Calculated properties

- BeHgZnTe3 (Imm2, #44): DFT-r2SCAN E_form -0.37 eV atom⁻¹
- ordered Ta0.25Nb0.75As0.25P0.75 (Cm, #8): DFT-PBEsol density of states within about 0.4 eV of the Fermi energy 0.239 states/eV per atom, GH 113.4 GPa, Hill-averaged Young's modulus 286.1 GPa, highest zone-center phonon frequency of the computed cell 404.2 cm-1, mixing energy relative to Nb4AsP3 and Ta4AsP3 in the Cm structure -0.127 meV atom⁻¹, Poisson's ratio (Hill) 0.261
- VMoN (P31m, #157), lattice parameters set to TiMoN values: HISS computed band gap 0.00 eV
- RhCuAl6 (Fm-3m, #225): TM (remark: doubtful) density of states within about 0.2 eV of the Fermi energy 0.392 states/eV per atom
- ordered Mg0.25Cd0.75Se0.25S0.75 (Amm2, #38): MACE-MPA-0 (machine-learned potential) bulk elastic modulus 48 GPa
- TeSnO4 (P213, #198): CHGNet 0.3.0 (machine-learned potential) (remark: without LO-TO splitting) top zone-centre optical mode 699 cm-1
- chalcopyrite copper aluminum sulfide, pressure: 8 GPa: DFT-HSE06 computed smallest direct gap 3.000 eV [measured: CuAlS2 (I-42d) at ambient pressure: band gap = 3.49 eV (300 K, optical)]
- NbPt2 (I4/mmm, #139): DFT-HSE06 density of states within about 0.2 eV of the Fermi energy 0.346 states/eV per atom, Fermi-surface average of vF 5.995 10⁵ m/s, GH 86.70 GPa, Hill-averaged Young's modulus 234.4 GPa, elastic stiffness constant C11 323.3 GPa, elastic stiffness constant C12 272.1 GPa
- Ta5Pt3 (Cmmm, #65): DFT-r2SCAN E_form -0.49 eV atom⁻¹
- CaMgAgLa (F-43m): PET-OMat-S (machine-learned potential) (remark: without LO-TO splitting) top zone-centre optical mode 197 cm-1
- TaRuCo (P63/mmc): PET-OMat-S (machine-learned potential) softest optical mode frequency at q = 0 (negative if unstable) 82.25 cm-1
- ordered Zn0.75Cd0.25As2 (P-3m1, #164): DFT-PBEsol average volume per atom 19.1 A^3/atom
- AgIn2AsS2 (I-4m2, #119), pressure: 1 GPa: B1WC computed smallest direct gap 0.803 eV
- ZnCdSSe (Cm), +1% biaxial strain in the (001) plane, other dimensions held: DFT-PBEsol energy difference ΔE with respect to the unstrained lattice 1.967 meV atom⁻¹, average of the two in-plane principal stresses (tension taken as positive) 1.317 GPa
- potassium hexafluoroarsenate (R-3, #148), uniaxially strained by -1.5% along [0001]: DFT-r2SCAN cell parameter a 7.327 angstrom, c 7.061 angstrom, theoretical density 3.460 g/cm³, average nearest-neighbor distance 1.881 angstrom, d_min(F–first shell) 1.740 angstrom, longest center-to-vertex distance in the F coordination polyhedron 1.740 angstrom [measured: unstrained KAsF6 (R-3): a = 7.39 Å (single crystal, single-crystal XRD)]
- SrCaO2 (I41/amd): SOGGA11 E_form -2.23 eV atom⁻¹
- K3F2Br (Immm), +1.5% uniaxial strain along [100]: SG4 low-frequency dielectric constant 6.5
- CuBiW2O8 (P1, #1), biaxial ε∥ = -0.5%, (001) plane: DD-r2SCANH computed smallest direct gap 2.529 eV [measured: unstrained CuBiW2O8 (P1): smallest direct gap = 1.95 eV (powder, optical absorption)]
- bismuth tribromide (C2/m, #12): DFT-HSE06 computed band gap 3.48 eV
- Cd2HgMnS4 (R3m, #160): PET-OMat-S (machine-learned potential) (remark: not the ground state) E_form -0.49 eV atom⁻¹
- ordered Hg0.8Zn0.2S0.8Te0.2 (Imm2, #44): DFT-r2SCAN average volume per atom 26.3 A^3/atom
- ordered LaY2Sn0.5Si0.5C (I4/mmm, #139): vdW-DF3-opt1 density of states within about 0.4 eV of the Fermi energy 0.469 states/eV per atom
- NbS2 (R-3m): HSE06+D3(BJ) average volume per atom 18.3 A^3/atom
- AlB2PAs2 (Imm2, #44): DFT-PBEsol (remark: doubtful) average electronic part of the relative permittivity 10.66, mean κ_lat (T = 300 K) 93.21 W/m·K, Tr(κL)/3 at 300 K with zero isotopic mass variance 94.02 W/m·K, directionally averaged long-wavelength refractive index 3.264
- CaAu2In (Fm-3m, #225): DFT-r2SCAN density of states within about 0.2 eV of the Fermi energy 0.364 states/eV per atom, Fermi-surface average of vF 10.14 10⁵ m/s, GH 17.43 GPa, Hill-averaged Young's modulus 48.37 GPa, elastic stiffness constant C11 89.74 GPa, elastic stiffness constant C12 62.64 GPa
- Ca2AlO4 (I4/mmm, #139): SevenNet-0 (machine-learned potential) GH 48.77 GPa, Hill-averaged Young's modulus 130.4 GPa, elastic stiffness constant C11 194.9 GPa, elastic stiffness constant C12 80.63 GPa, elastic stiffness constant C13 108.3 GPa, elastic stiffness constant C33 229.4 GPa
- HfZrS4 (C2/c): DFT-HSE06 computed smallest direct gap 1.915 eV
- InFeB2O6 (R-3, #148), uniaxially strained by +2% along [11-20]: DFT-HSE06 (remark: not the ground state) mean transverse strain ε_trans -0.646 %
- ordered Rb0.5K0.5CaP (P4mm, #99): DFT-PBEsol E_form -0.80 eV atom⁻¹
- ZrCoBi (F-43m, #216), uniaxially strained by +1% along [110]: DFT-PBEsol energy difference ΔE with respect to the unstrained lattice 0.969 meV atom⁻¹, longitudinal stress in uniaxial tension (+) or compression (−) 1.609 GPa
- Cu2Te2S (C2/m, #12), biaxial ε∥ = -1.5%, (001) plane: DFT-r2SCAN longest center-to-vertex distance in the S coordination polyhedron 2.538 angstrom, strain along the (001) plane normal 2.088 %
- ZrRuCoAl (F-43m, #216): rev-vdW-DF2 average volume per atom 14.6 A^3/atom